Simulation summary

According to LDA, intermetallic YFeCu (space group Imma, orthorhombic) (remark: doubtful: it includes the strain energy of another functional's geometry) has an E_f of -0.04 eV per atom.
According to WC, nickel cadmium titanium oxide (NiCdTi2O6) (space group R3, rhombohedral) (remark: doubtful: it includes the strain energy of another functional's geometry) has an E_f of -2.21 eV per atom.
At the PBE level, titanium hafnium niobium silicide (TiHf2NbSi8) (space group Pmm2, orthorhombic) shows an E_f of -0.52 eV per atom.
At the MACE-MPA-0 (machine-learned potential) level, barium strontium zirconium oxide (BaSr2Zr3O9) (space group Cmmm, orthorhombic) shows an E_f of -3.36 eV per atom.
According to MACE-MPA-0 (machine-learned potential), ordered BaHfSe1.5Te1.5 (space group P-6m2, hexagonal) has an E_f of -1.36 eV per atom.
At the AM05 level, scandium gallium nitride (Sc2GaN3) (space group P4/mmm, tetragonal) (remark: doubtful: it includes the strain energy of another functional's geometry) shows an E_f of -1.53 eV per atom.
At the LAK level, intermetallic Li4Rh2ZnPb (space group R3m, rhombohedral) (remark: doubtful: it includes the strain energy of another functional's geometry) shows an E_f of -0.27 eV per atom.
At the PBEsol level, Ag3PS4 (space group Pmn21) shows an E_f of -0.20 eV per atom.
According to PBE, HfZr2VTe8 (space group P3m1) (remark: doubtful: it includes the strain energy of another functional's geometry) has an E_f of -0.71 eV per atom.
According to LDA, ordered Ga0.25Al0.75P0.75As0.25 (space group Pmm2, orthorhombic) (remark: doubtful: it includes the strain energy of another functional's geometry) has an E_f of -0.51 eV per atom.
At the r²SCAN level, ordered Hf0.5Ti0.5O2 (space group P21212, orthorhombic) shows an E_f of -3.61 eV per atom. In experiments on HfTiO4 (orthorhombic alpha-PbO2 type, disordered, Pbcn), the formation enthalpy is -2034 kJ/mol, or -3.513 eV/atom (powder, 298 K, oxide-melt solution calorimetry with tabulated oxide enthalpies).
According to r²SCAN, TiSiO4 (space group C2, monoclinic) (remark: doubtful: it includes the strain energy of another functional's geometry) has an E_f of -3.11 eV per atom.